Calculated properties

LDA run on tetragonal Sr2ZrNi3Sb4 (P-4m2) finished: formation energy from the elements = -0.6 eV per atom
MS-PBEl run on HfTiAg (I4mm) finished: formation energy from the elements = -0.1 eV per atom
r²SCAN run on IrSi2 (C2/m) finished: formation energy from the elements = -0.5 eV per atom
PET-OMAD-S (machine-learned potential) run on Nb4CdC2As (P-6m2) finished: formation energy from the elements = -0.5 eV per atom
GGA-PBEsol run on monoclinic Be3SeTe2 (Cc) finished: formation energy from the elements = -0.5 eV per atom
PET-OMat-S (machine-learned potential) run on orthorhombic Zr2Ru3NiSi2Ge (Amm2) finished: formation energy from the elements = -0.6 eV per atom
SevenNet-l3i5 (machine-learned potential) run on rhombohedral Mg7Se6Te (R3m) finished: formation energy from the elements = -1.2 eV per atom
PET-MAD-S 1.6 (machine-learned potential) run on LaLiF4 (P4/mmm) finished: formation energy from the elements = -3.9 eV per atom
MS-B86bl run on triclinic WSeBr2I2 (P1) (remark: doubtful: it includes the strain energy of another functional's geometry) finished: formation energy from the elements = -0.1 eV per atom
GAM run on tetragonal Sr6CTeCl6 (P4/mmm) finished: formation energy from the elements = -1.5 eV per atom
PET-OMAD-S (machine-learned potential) run on Hf4TeS (P-6m2), P-6m2 order with 50% unlike pairs finished: formation energy from the elements = -0.7 eV per atom
r2SCAN+D3(BJ) run on rhombohedral tantalum(IV) sulfide (R-3m) finished: formation energy from the elements = -1.3 eV per atom; vs expt.: TaS2 (P63/mmc): formation enthalpy = -354 kJ/mol (powder, Kubaschewski's thermochemical tables)
r²SCAN run on NaCdPbSb (F-43m) finished: formation energy from the elements = -0.1 eV per atom
rVV10 run on triclinic C2H14F4O5SeZr (P-1) finished: formation energy from the elements = -1.3 eV per atom
GGA-PBEsol run on hexagonal VNi7 (P-6m2) finished: formation energy from the elements = -0.1 eV per atom
TM run on hexagonal SrPtCu4 (P-6m2) finished: formation energy from the elements = -0.2 eV per atom
GGA-PBEsol run on rhombohedral Sr2CuGe (R3m) finished: formation energy from the elements = -0.4 eV per atom
r2SCAN+rVV10 run on rhombohedral RhCu5 (R32) finished: formation energy from the elements = 0.0 eV per atom
MS2 run on monoclinic Sn4HfZr3S12 (Pm) (remark: doubtful: it includes the strain energy of another functional's geometry) finished: formation energy from the elements = -1.2 eV per atom
GGA-PBEsol run on In4P2BiSb (Pm), Pm order with 83% unlike pairs finished: formation energy from the elements = 0.0 eV per atom
HSE run on trigonal Ba3OS2 (P-3m1), P-3m1-type order, 17% pairs of dissimilar atoms finished: formation energy from the elements = -2.3 eV per atom
rVV10 run on WMo2NbSe8 (P3m1) finished: formation energy from the elements = -0.6 eV per atom
GGA-PBEsol run on orthorhombic Sc8SnGe3N2 (Amm2) finished: formation energy from the elements = -1.2 eV per atom
GGA-PBEsol run on tetragonal ReFeAl (I4mm) finished: formation energy from the elements = -0.3 eV per atom